Calculated properties

With r²SCAN, we obtain for Zn5Mn2 (C2/c) a largest atomic moment of 3.73 μB, a magnetisation of 0.00 T, a size of the spin polarisation at Fermi level of 0.00 % and a lead of parallel spins over the best other order of -33 meV per magnetic atom.
Calculations on MnCO3 (manganese carbonate) (P2/c) with r2SCAN+U yield a largest atomic moment of 4.28 μB, a magnetisation of 0.00 T and a lead of parallel spins over the best other order of -8 meV per magnetic atom. When MnCO3 (calcite, R-3c) is measured, the ordered moment is 5 μB (for Mn).
With HSE, we obtain for MoTl2F5 (C2/c) a largest atomic moment of 1.71 μB, a magnetisation of 0.00 T and a lead of parallel spins over the best other order of -12 meV per magnetic atom.
With r²SCAN, we obtain for Ni3Ca2Li3N3 (Pmmm) (remark: the magnetic order is undecided) a largest atomic moment of 0.58 μB, a magnetisation of 0.16 T, a size of the spin polarisation at Fermi level of 89 % and a lead of parallel spins over the best other order of 0.0 meV per magnetic atom.
Calculations on Fe2Ba3O6 (P21/c) with HSE yield a largest atomic moment of 3.69 μB, a magnetisation of 0.00 T and a lead of parallel spins over the best other order of -106 meV per magnetic atom.
With HSE, we obtain for Zn2V3O8 (P63mc) (remark: the magnetic order is undecided) a largest atomic moment of 0.79 μB, a magnetisation of 0.25 T and a lead of parallel spins over the best other order of 0.0 meV per magnetic atom.
With r²SCAN, we obtain for Ga2Ca5N4 (Cmce) (remark: the magnetic order is undecided) a largest atomic moment of 0.04 μB, a magnetisation of 0.04 T and a size of the spin polarisation at Fermi level of 69 %.
With r2SCAN+U, we obtain for NaMnVO4 (Pnma) a largest atomic moment of 4.13 μB, a magnetisation of 0.00 T and a lead of parallel spins over the best other order of -5 meV per magnetic atom.
With r²SCAN, we obtain for Mn2Ir3Al (Cmmm) a largest atomic moment of 3.74 μB, a magnetisation of 0.00 T, a size of the spin polarisation at Fermi level of 0.00 % and a lead of parallel spins over the best other order of -60 meV per magnetic atom.
Calculations on GaMn7N2 (P4/mmm) with r²SCAN (remark: the magnetic order is undecided) yield a largest atomic moment of 4.20 μB, a magnetisation of 0.92 T, a size of the spin polarisation at Fermi level of 44 % and a lead of parallel spins over the best other order of -96 meV per magnetic atom. As measured, Mn3.5Ga0.5N (alloy, perovskite, Pm-3m) has a saturation moment per atom of 0.143 μB (0 K).
With r²SCAN, we obtain for V2LiN3 (P63/mcm) a largest atomic moment of 0.47 μB, a magnetisation of 0.21 T, a size of the spin polarisation at Fermi level of 62 % and a lead of parallel spins over the best other order of 11 meV per magnetic atom.
Calculations on V2Cu2CaO8 (P-1) with r2SCAN+U yield a largest atomic moment of 0.71 μB, a magnetisation of 0.00 T and a lead of parallel spins over the best other order of -6.6 meV per magnetic atom.
With r2SCAN+U, we obtain for MnCeK2O4 (P2/m) a largest atomic moment of 4.30 μB, a magnetisation of 0.00 T and a lead of parallel spins over the best other order of -1 meV per magnetic atom.
Calculations on ZnV3 (Cmmm) with r²SCAN (remark: the magnetic order is undecided) yield a largest atomic moment of 0.56 μB, a magnetisation of 0.00 T, a size of the spin polarisation at Fermi level of 0.00 % and a lead of parallel spins over the best other order of -1 meV per magnetic atom.
Calculations on Pt2CoK2S4 (C2/m) with HSE yield a largest atomic moment of 1.06 μB, a magnetisation of 0.00 T and a lead of parallel spins over the best other order of -7 meV per magnetic atom.
Calculations on Sn6Mn6Dy (P6/mmm) with r²SCAN (remark: 4f moments left out; the magnetic order is undecided) yield a largest atomic moment of 3.65 μB, a magnetisation of 0.00 T, a size of the spin polarisation at Fermi level of 0.00 % and a lead of parallel spins over the best other order of -1 meV per magnetic atom. Measurements on it find an ordered moment of 9.97 μB (for Dy, quoted experimental value) and a saturation moment per atom of 0.2385 μB (4.2 K, high-field free-powder magnetisation).